La2Ge2Se in R-3m, on the lattice of La2Ge2Te by PET-OMAD-S (machine-learned potential) (remark: without LO-TO splitting) → top optical phonon 176 cm⁻¹
Na2RuO2Cl4 in I4/mmm by LDA → lowest optical phonon at the zone centre (negative if imaginary) -42.99 cm⁻¹
Sr2CuInO3S in P4/nmm by r²SCAN → mean electron mass 0.26 electron masses
intermetallic TiPt6Pd in P4/mmm, at 10 GPa by EAM (force field) (remark: without LO-TO splitting) → top optical phonon 268 cm⁻¹
ordered AgSe0.75S0.25 in Pm by r²SCAN → mean distance from Se to its 3 nearest neighbours 2.560 Å, mean distance from S to its 3 nearest neighbours 2.474 Å
HRhS2 in Pmn21, (010) biaxial strain, ε = +1% by DD-RSH-CAM → theoretical smallest direct gap 1.742 eV
intermetallic WCoPt in Imm2, +2% axial strain along [010] at fixed cross-section by PET-OMat-S (machine-learned potential) (remark: without LO-TO splitting) → top optical phonon 202 cm⁻¹
rock-salt caesium iodide by LDA (remark: without LO-TO splitting) → top optical phonon 72 cm⁻¹ [experimental value: CsI (Pm-3m): highest zone-centre phonon = 63.71 cm⁻¹ (measured phonon dispersion)]